First-principles data

2H-tungsten telluride, two-dimensional crystal, 1 monolayer by B3LYP -> electron affinity (EA) 3.23 eV
CuAgGa2Se4 (space group I-4), Pd substituting for Cu, 1 in 4 by r²SCAN -> ΔE_sub 0.88 eV
Ba2BiTaO6 (space group Pm), neutral interstitial H atom (H_i), pure-element reservoirs, 30-atom supercell by rev-vdW-DF2 (remark: doubtful: it includes the strain energy of another functional's geometry) -> E_f 1.50 eV
indium monosulfide (space group P6_3/mmc), two-dimensional crystal, number of layers: 2 by PBE+D3(BJ) -> electron effective mass m* 0.22 m₀
rock-salt cesium chloride(001) surface (space group Fm-3m), 14.2 Å thick by HSE06 -> electron affinity (EA) 0.96 eV
SnGe3S4Se4, sheet by RPBE+D3 -> formation energy from the elements -0.18 eV atom⁻¹
α-LiAlO2 (space group R-3m), neutral F interstitial, under -0.75% of biaxial strain in the (0001) plane ({111} on the underlying cubic axes), 28-atom cell, from the pure elements by PBE (remark: doubtful: it includes the strain energy of another functional's geometry) -> E_f 3.00 eV
MgCdSnSiO6 (space group R3), Cu-on-Mg substitution (CuMg), 1-in-4 replacement by PBEsol -> unit cell dimension a 5.129 Å, lattice parameter c 14.03 Å, average nearest-neighbor distance at the 6-coordinate dopant site 2.161 Å, relative change in volume per atom 0.229 %
Ni4GeSi (space group Pmn21), (010) surface, 5.0 Å film by BLYP -> electronic DOS in a window of about ±0.2 eV centered on the Fermi energy 0.752 states/eV per atom
CoNiO2 (space group R-3m), Fe-on-Ni substitution (FeNi), 1-in-7 replacement by PBE -> electronic DOS in a window of about ±0.4 eV centered on the Fermi energy 0.720 states/eV per atom, spin polarization P close to the Fermi level -57.67 %, total spin moment per cell 3.571 μ_B, maximum local spin moment 3.672 μ_B
Fe3NiSi2(010) surface (space group Amm2), 7.8 Å thick by PBEsol -> vacuum work function 4.77 eV
Ru2Si(001) surface (space group Pnma), 3.7 Å thick by PBEsol -> vacuum work function 4.56 eV
chalcopyrite AgGaSe2 (space group I-42d), (110) surface, 8.6 Å film by PBE -> electron affinity (EA) 4.36 eV
wurtzite AlN (space group P63mc) by PBEsol -> volume 10.5 Å³/atom; vs expt.: volume 10.43 Å³/atom (diffraction)
PdAu(11-20) surface (space group R-3m), 8.6 Å thick by PBE -> calculated Eg 0.00 eV
Cd2Zn4S3Te2Se (space group Cm) by PBEsol+D3(BJ) (remark: doubtful: it includes the strain energy of another functional's geometry) -> mixing energy relative to Cd2Zn4S3Te3 and Cd2Zn4S3Se3 in the Cm structure 23.04 meV per atom